{"compound": "Al₂Ac", "space_group": "Fd3̄m", "method": "r2SCAN", "rms electron velocity at the Fermi level [10⁵ m/s]": 5.40, "plasma frequency along the a axis [eV]": 4.10, "plasma frequency along the b axis [eV]": 4.10, "unscreened plasma frequency along c [eV]": 4.10}
{"compound": "Sn₄Rh", "space_group": "I4₁/acd", "system": "(110) surface", "method": "r2SCAN", "surface energy σ [J m⁻²]": 0.7}
{"compound": "Fe3Rh2Ga", "space_group": "P-3m1", "method": "r2SCAN", "B_0 [GPa]": 198}
{"compound": "Lu2O2(CO3)", "space_group": "C2/c", "system": "(110) surface", "method": "r2SCAN", "remark": "may be polar", "surface energy σ [J m⁻²]": 1.2}
{"compound": "Mo₂WC₃", "space_group": "P4/mmm", "method": "r2SCAN", "D_calc [g/cc]": 9.23, "signed distance to the hull of all other phases (positive above) [meV/atom]": 872, "atomization energy per atom [eV/atom]": 6.30, "N(E_F) [per eV per atom]": 0.65}
{"compound": "Ti₂La₂SiO₉", "space_group": "C2/m", "method": "r2SCAN", "cell volume per atom [Å³/atom]": 12, "measured": "volume = 12.42 Å³/atom (diffraction)"}
{"compound": "Mo₁₂C", "space_group": "P4/nmm", "method": "r2SCAN", "calculated band-gap energy [eV]": 0.0}
{"compound": "WP₃", "space_group": "Pnma", "system": "(100) surface", "method": "r2SCAN", "surface energy σ [J m⁻²]": 1.2}
{"compound": "NiLi₂O₃", "space_group": "C2/c", "method": "r²SCAN+U", "cell volume per atom [Å³/atom]": 8}
{"compound": "ScZr3Fe2Al6", "space_group": "R3m", "system": "(11-20) surface", "method": "r2SCAN", "work function φ [eV]": 4.2}
{"compound": "Rh₄LaCsAs₄", "space_group": "P4/mmm", "method": "r2SCAN", "cell volume per atom [Å³/atom]": 22}
{"compound": "ZnGeN2", "space_group": "I-42d", "system": "start: r²SCAN", "method": "G₀W₀@r²SCAN", "min. E_g^dir (G0W0, r2SCAN start) [eV]": 3.21, "offset of the smallest direct gap above the band gap in G0W0 starting from r2SCAN [eV]": 0.00, "measured": "ZnGeN2 (Pna21): band gap = 3.2 eV (powder, diffuse reflectance at room temperature)"}
{"compound": "C14 Ir₂Mg", "method": "r2SCAN", "shear modulus G [GPa]": 63, "Young's modulus (Y) [GPa]": 173}
{"compound": "TiHfCs₄As₄", "space_group": "I222", "method": "r²SCAN+rVV10", "cell volume per atom [Å³/atom]": 38}
{"compound": "NaCaScWO6", "space_group": "P21", "system": "neutral O vacancy, O-rich", "method": "r²SCAN+U", "formation enthalpy [eV]": 5.8}
{"compound": "Ti₁₁Ba₄O₂₆", "space_group": "P1", "method": "r²SCAN+rVV10", "calculated band-gap energy [eV]": 3.0}
{"compound": "Fe₄ZrHfSi₂", "space_group": "P4/mmm", "method": "PBEsol", "calculated band-gap energy [eV]": 0.3}
{"compound": "LiTlBa2Mg4W2O8(PO4)4", "space_group": "R3", "method": "G₀W₀@r²SCAN", "calculated QP gap at the G0W0 level [eV]": 4.70}
{"compound": "Y2NiAl8", "space_group": "P4/mmm", "method": "r2SCAN", "E_form of the lowest-energy stoichiometric antisite pair [eV]": 2.35}
{"compound": "Al₂MgTe₂S₂", "space_group": "R3̄m", "method": "HSE06", "calculated band-gap energy [eV]": 3.1}
{"compound": "SnTe₃O₈", "space_group": "Ia3̄", "method": "HSE06 with spin-orbit coupling where it matters, over all directions", "conduction-band effective mass [m_0]": 0.78}
{"compound": "NaSi₂N₃", "space_group": "Cmc2₁", "method": "r2SCAN", "high-frequency dielectric constant ε_∞ (r2SCAN)": 3.90}
{"compound": "Sn₃Zn₅P₆Te₂", "space_group": "I4̄3m", "method": "HSE06", "calculated minimum direct band gap [eV]": 1.35}
{"compound": "NbSeS", "space_group": "P321", "method": "rev-vdW-DF2", "net magnetization [μB/atom]": 0.0}
{"compound": "LiCaLuMg3N4", "space_group": "Pm", "method": "r2SCAN", "B_0 [GPa]": 121}
{"compound": "Li₄GeTeSe₃", "space_group": "Pmn2₁", "method": "r²SCAN+rVV10", "calculated band-gap energy [eV]": 2.0}
{"compound": "Re₃Mo₂O₂N₈H₅", "space_group": "Cm", "system": "scheme: MBD-FI, parts: layers", "method": "HSE06 without dispersion (on r²SCAN+rVV10's structures)", "HSE06 interlayer binding energy without van der Waals correction [meV/Å²]": 81.2}
{"compound": "Al₂La₄O₉", "space_group": "P2₁/c", "system": "(111̄) surface, slab: large", "method": "the study of adsorption in HSE06 (starting from r²SCAN's structures)", "OH adsorption energy (HSE06) [eV]": -0.15}
{"compound": "Nd₁₅Bi₂O₆₄As₁₅", "space_group": "P1", "method": "r2SCAN", "cell volume per atom [Å³/atom]": 13}
{"compound": "InTaZr₂C₂", "space_group": "P6₃/mmc", "method": "r2SCAN", "D_calc [g/cc]": 8.85, "atomization energy per atom [eV/atom]": 6.99, "N(E_F) [per eV per atom]": 0.253}
{"compound": "RhPt₂Cu₃Te₆", "space_group": "P3̄1m", "method": "r²SCAN+D4", "D_calc [g/cc]": 9.38, "signed distance to the hull of all other phases (positive above) [meV/atom]": 203, "N(E_F) [per eV per atom]": 0.34}
{"compound": "AlNi₄Ca", "space_group": "Cmmm", "system": "(100) surface, NSP calculation", "method": "PBEsol", "work function φ [eV]": 3.9}